First-principles data

With PBEsol, we obtain for MgAuIn [F-43m] a bulk modulus B$_{0}$ of 74 GPa.
With CAM-B3LYP+SOC, we obtain for KLaTi$_{2}$O$_{6}$ [C2/m] (+2% uniaxial strain along [010], other dimensions held) a theoretical smallest direct gap of 8.253 eV.
Calculations on calcium fluoride [Fm-3m] (-1.5% uniaxial strain along [110]) with PBEsol (remark: without LO-TO splitting) yield an ω$_{max}$(Γ) of 325 cm-1. In experiments on unstrained CaF2 (fluorite, Fm-3m), the highest zone-centre phonon is 323 cm⁻¹ (single crystal, 300 K, Raman spectroscopy).
With LDA, we obtain for Hf$_{2}$MoRu [P4/mmm] a frequency of the lowest Γ-point optical mode (negative values denote imaginary frequencies) of 108.2 cm-1.
Calculations on Co$_{2}$CuAl$_{5}$ [Pm] with r²SCAN yield a ρ(300 K) of 16.8 micro-ohm cm.
Calculations on MgP [P-6m2] with PBEsol yield a density of states within about 0.2 eV of the Fermi energy of 0.253 states/eV per atom.
With LAK, we obtain for Be2Si2P3Sb [C2] an effective mass of electrons of 0.32 m_e.
With r²SCAN, we obtain for Mg4ZnO5 [Immm] (-2% biaxial strain in the (010) plane) a lattice constant a of 2.920 Å, a b of 4.274 Å, a unit-cell parameter c of 14.60 Å, a density of 4.423 g/cc, a mean nearest-neighbour distance of 2.058 Å and a smallest first-neighbour distance of oxygen of 2.045 Å.
With MACE-MPA-0 (machine-learned potential), we obtain for Cu3N [Pm-3m] (+3% uniaxial strain along [111]) (remark: without LO-TO splitting) an ω$_{max}$(Γ) of 598 cm-1. Experiment gives Cu3N (cubic anti-ReO3, Pm-3m) a highest zone-centre phonon of 629.1 cm⁻¹ (film, FTIR reflectivity and transmissivity).
With PET-OMAD-S (machine-learned potential), we obtain for ScIn$_{2}$Al [P4/mmm] (remark: without LO-TO splitting) an ω$_{max}$(Γ) of 237 cm-1.
Calculations on hcp silver (+2% biaxial strain in the (11-20) plane, other dimensions held) with HSEsol yield a frequency of the lowest Γ-point optical mode (negative values denote imaginary frequencies) of 65.23 cm-1.
Calculations on AgTi$_{4}$ [I4/mmm] (+4.5% shear strain between [100] and [001]) with HISS yield a frequency of the lowest Γ-point optical mode (negative values denote imaginary frequencies) of 95.39 cm-1.
Calculations on TaTiWMo [P4mm] with r²SCAN yield a ρ(300 K) of 17.2 micro-ohm cm.
With EAM (force field), we obtain for TiAg3 [P63/mmc] (remark: without LO-TO splitting) an ω$_{max}$(Γ) of 218 cm-1.
Calculations on LiAg2SbS4 [I-4] (+1% uniaxial strain along [110]) with r²SCAN (remark: without LO-TO splitting) yield an ω$_{max}$(Γ) of 364 cm-1.
Calculations on ZnGa$_{3}$Ge$_{4}$ [Imm2] with PBEsol yield a density of states within about 0.2 eV of the Fermi energy of 0.386 states/eV per atom.
Calculations on ordered In$_{0.75}$Al$_{0.25}$P$_{0.75}$As$_{0.25}$ [R3m] with r²SCAN yield a density of 4.489 g/cc, a mean nearest-neighbour distance of 2.466 Å, a lattice constant a of 8.256 Å, a unit-cell parameter c of 10.14 Å and an average nearest-neighbor distance at the 4-coordinate As site of 2.572 Å.
Calculations on In$_{2}$AlN$_{3}$ [P-3m1] (+1.6% biaxial strain in the (0001) plane) with HSEsol yield a theoretical bandgap energy of 1.93 eV.
Calculations on ScInO$_{3}$ [P6$_{3}$/mmc] with HSE06 yield a theoretical smallest direct gap of 3.945 eV.
With SOGGA, we obtain for ordered Hf$_{0.25}$Zr$_{0.75}$ [Pmm2] a bulk modulus B$_{0}$ of 104 GPa.
With rVV10, we obtain for Sn2ZrF8 [C2/m] (+2.4% biaxial strain in the (001) plane) a frequency of the lowest Γ-point optical mode (negative values denote imaginary frequencies) of 60.39 cm-1.
With HSEsol, we obtain for Cu2HgSnSTe3 [Cm] (at 1.5 GPa) (remark: doubtful) a theoretical bandgap energy of 0.51 eV.
Calculations on CaYPt$_{2}$ [P4/mmm] with LDA (remark: doubtful: it includes the strain energy of another functional's geometry) yield a heat of formation of -1.05 eV per atom.
Calculations on β-lead dioxide (-1.2% biaxial strain in the (100) plane) with r²SCAN yield an atomic volume of 14.0 Å³ per atom. Experiment gives unstrained PbO2 (P42/mnm) a volume of 13.87 Å³/atom (diffraction).
With r²SCAN, we obtain for CaMg$_{5}$Se$_{6}$ [C2/m] (-1% biaxial strain in the (100) plane) an energy difference ΔE with respect to the unstrained lattice of 1.838 meV atom⁻¹ and an average in-plane stress (σ$_{xx}$ + σ$_{yy}$)/2 (tensile > 0) of -1.397 GPa.
Calculations on MgCdHgSe$_{3}$ [Cm] with PBEsol (remark: doubtful) yield a low-frequency dielectric constant of 13.2.
With SG4, we obtain for ilmenite-type zinc metatitanate (+1.2% biaxial strain in the (0001) plane) an atomic volume of 10.4 Å³ per atom.
With HSE06, we obtain for NiAs-type SnCu [P63/mmc] (+1.5% shear strain between [0001] and [11-20]) (remark: without LO-TO splitting) an ω$_{max}$(Γ) of 225 cm-1.
Calculations on LiY2AuO2Te2 [P-4m2] (on the lattice of LiLa2AuO2Te2) with TASK yield a theoretical bandgap energy of 1.45 eV.
With HSE06, we obtain for RuCoAl [Cmcm] a frequency of the lowest Γ-point optical mode (negative values denote imaginary frequencies) of 126.2 cm-1.
With Stillinger-Weber (force field), we obtain for Cd5HgS4Te2 [P1] (remark: without LO-TO splitting) an ω$_{max}$(Γ) of 365 cm-1.
With rVV10, we obtain for Ta$_{2}$WSnSe$_{8}$ [P3m1] a theoretical bandgap energy of 0.00 eV.